First-principles data

According to r2SCAN+rVV10, CsNa2F3 (Immm) has a volume of 16.9 Å^3/atom. According to r2SCAN+rVV10, Sc₂TiN (No. 71) has a volume of 16.9 Å^3/atom. At the LDA level, YTa₃O₉ (No. 11) shows a volume of 11.9 Å^3/atom. According to r2SCAN+rVV10, Ba8Bi5S (I-4) has a volume of 40.8 Å^3/atom. When ZnTe (F-43m) is measured, the volume is 28.22 Å³/atom (diffraction). According to r²SCAN, sphalerite ZnTe has a volume of 28.6 Å^3/atom. At the r²SCAN level, Ba₂Pd₃ (No. 64) shows a volume of 25.5 Å^3/atom. According to r2SCAN+rVV10, Sn₁₅IrTe₁₆ (No. 229) has a volume of 30.7 Å^3/atom. According to r²SCAN, CaMgCu₄ (No. 216) has a volume of 15.5 Å^3/atom. According to r²SCAN, Pt3Be2Zn (P4/mmm) has a volume of 12.3 Å^3/atom. According to r²SCAN, Er2Cr2C3 (C2/m) has a volume of 13.1 Å^3/atom. At the r2SCAN+U+rVV10 level, ZrMoO₄ (No. 141) shows a volume of 10.5 Å^3/atom. According to r²SCAN, AgBi₂As (No. 99) has a volume of 26.5 Å^3/atom. At the r²SCAN level, UIrAl (No. 189) shows a volume of 19.0 Å^3/atom. According to HSE06+D3, Bi₂SeS₂ (No. 62) has a volume of 24.6 Å^3/atom. At the r2SCAN+rVV10 level, BiCdO₃ (No. 146) shows a volume of 14.2 Å^3/atom. In the lab, KAg2SbS4 (I-42m) shows a volume of 25.01 Å³/atom (diffraction). According to HSE06, KAg2SbS4 (I-42m) has a volume of 26.2 Å^3/atom. According to r2SCAN+U, Na₂MnCr₂O₆ (No. 12) has a volume of 10.9 Å^3/atom. In the lab, NbN (P-6m2) shows a volume of 10.44 Å³/atom (diffraction). According to r2SCAN+rVV10, WC-type NbN (No. 187) has a volume of 10.8 Å^3/atom. At the r2SCAN+rVV10 level, Zr3AlC2 MAX phase (P63/mmc) shows a volume of 15.9 Å^3/atom. According to r2SCAN+U, trigonal HfMo₂O₈ (No. 163) has a volume of 16.1 Å^3/atom. According to r²SCAN, TiV₃C₂As₂ (No. 156) has a volume of 12.1 Å^3/atom. At the r²SCAN level, YTa2N4 (Cmcm) shows a volume of 11.7 Å^3/atom. At the r2SCAN+D4 level, WTeSe (C2/m) shows a volume of 24.1 Å^3/atom. In experiments on Cu2Nb8O21 (C2/m), the volume is 10.94 Å³/atom (223 K, diffraction). According to HSE06, Cu₂Nb₈O₂₁ (No. 12) has a volume of 10.9 Å^3/atom.